Computed values

According to PET-OMat-S (machine-learned potential), ZnTiCO (R3m) (under biaxial strain of +1% in the (10-10) plane) has a volume per atom of 12.9 Å3/atom.
At the PBE+D3(BJ) level, SnSSe (P3m1) shows a volume per atom of 24.1 Å3/atom.
According to optB86b-vdW, ordered W0.5Mo0.5S2 (P-3m1) has a volume per atom of 17.9 Å3/atom.
According to EAM (force field), Fe4Co3Pt (Cmmm) has a volume per atom of 11.4 Å3/atom.
According to CHGNet 0.3.0 (machine-learned potential), hexagonal GaP (under biaxial strain of -1% in the (10-10) plane) has a volume per atom of 20.7 Å3/atom. As measured, unstrained GaP (F-43m) has a volume of 20.24 Å³/atom (diffraction).
At the PET-OMat-S (machine-learned potential) level, GdVO4 (I41/amd) (+2% biaxial strain in the (110) plane) shows a volume per atom of 14.4 Å3/atom. When unstrained GdVO4 (I41/amd) is measured, the volume is 13.63 Å³/atom (diffraction).
At the LDA level, Fe (Im-3m) (-1.6% biaxial strain in the (001) plane) shows a volume per atom of 10.3 Å3/atom. In experiments on unstrained Fe (Im-3m), the volume is 11.78 Å³/atom (298 K, diffraction).
According to PBEsol, Pt2LaZn (P4/mmm) has a volume per atom of 18.6 Å3/atom.
According to r2SCAN, Li2SiO3 (Cmc21) (-3.6% biaxial strain in the (001) plane) has a volume per atom of 9.2 Å3/atom. In experiments on unstrained Li2SiO3 (Cmc21), the volume is 9.83 Å³/atom (298 K, diffraction).
According to r2SCAN, hcp Hf (P63/mmc) (4.5 GPa) has a volume per atom of 21.6 Å3/atom. In the lab, Hf (P63/mmc) at ambient pressure shows a volume of 22.38 Å³/atom (diffraction).
At the PBEsol level, CdMg3S2Se2 (Cmm2) (+1.5% biaxial strain in the (001) plane) shows a volume per atom of 25.0 Å3/atom.
At the rigid-ion Morse (force field) level, Mg2SnGeO6 (R3) (-1% [11-20] uniaxial strain) shows a volume per atom of 10.6 Å3/atom.
At the PBEsol level, TiPt2NiSi4 (Pm) (+2.4% biaxial strain in the (010) plane) shows a volume per atom of 14.6 Å3/atom.
According to PBE, wurtzite InSb (P63mc) has a volume per atom of 36.5 Å3/atom. Experiment gives InSb (F-43m) a volume of 33.98 Å³/atom (diffraction).
At the PET-OMat-S (machine-learned potential) level, ordered PdGe0.5Si0.5 (P4/mmm) (8 GPa) shows a volume per atom of 14.4 Å3/atom.
According to MACE-MPA-0 (machine-learned potential), Ga2LuAlO6 (R3) has a volume per atom of 10.4 Å3/atom.
At the PBE+D3(BJ) level, ZnSnO2 (P21/m) shows a volume per atom of 15.1 Å3/atom.
At the SevenNet-l3i5 (machine-learned potential) level, FeCoNi (I4mm) shows a volume per atom of 10.9 Å3/atom.
According to vdW-DF-cx, Sn3Ge5 (Pm) (at 1 GPa) has a volume per atom of 27.7 Å3/atom.
According to PET-MAD-S 1.6 (machine-learned potential), CdZn2S3 (R3) (under biaxial strain of -2% in the (0001) plane) has a volume per atom of 20.9 Å3/atom.
According to SevenNet-l3i5 (machine-learned potential), SbMnO3 (P63/mmc) has a volume per atom of 13.5 Å3/atom.
At the PW91 level, SrAl2HfO6 (P4/mmm) (at 15 GPa) shows a volume per atom of 9.6 Å3/atom.
According to r2SCAN, H2Mg2SiO5 (Imm2) (under biaxial strain of -1% in the (001) plane) has a volume per atom of 11.4 Å3/atom.
According to MACE-MPA-0 (machine-learned potential), Zr2TiSiO8 (Cmmm) (-1% [100] uniaxial strain) has a volume per atom of 11.2 Å3/atom.
At the MACE-MPA-0 (machine-learned potential) level, AuCuSn2 (P-6m2) shows a volume per atom of 21.6 Å3/atom.
At the r2SCAN level, Ba4InNbO8 (C2/m) (+1% biaxial strain in the (100) plane) shows a volume per atom of 16.8 Å3/atom.
At the r2SCAN level, TaW2Mo2C5 (P3m1) (at 4.5 GPa) shows a volume per atom of 10.5 Å3/atom.
At the MEAM (force field) level, Co (Fm-3m) shows a volume per atom of 11.1 Å3/atom. When it is measured, the volume is 11.13 Å³/atom (diffraction).
According to PBE, SrCuNiAs2 (I-4m2) (+2.25% biaxial strain in the (110) plane) has a volume per atom of 19.3 Å3/atom.
According to r2SCAN, tetragonal Mo2B (I4/mcm) (+2% biaxial strain in the (001) plane) has a volume per atom of 12.5 Å3/atom. In the lab, unstrained Mo2B (I4/mcm) shows a volume of 12.15 Å³/atom (diffraction).
According to SevenNet-l3i5 (machine-learned potential), InGa5As5Sb (P3m1) (under biaxial strain of -2.4% in the (0001) plane) has a volume per atom of 24.9 Å3/atom.
At the WC level, TiGeO4 (F-43m) (4.5 GPa) shows a volume per atom of 21.7 Å3/atom.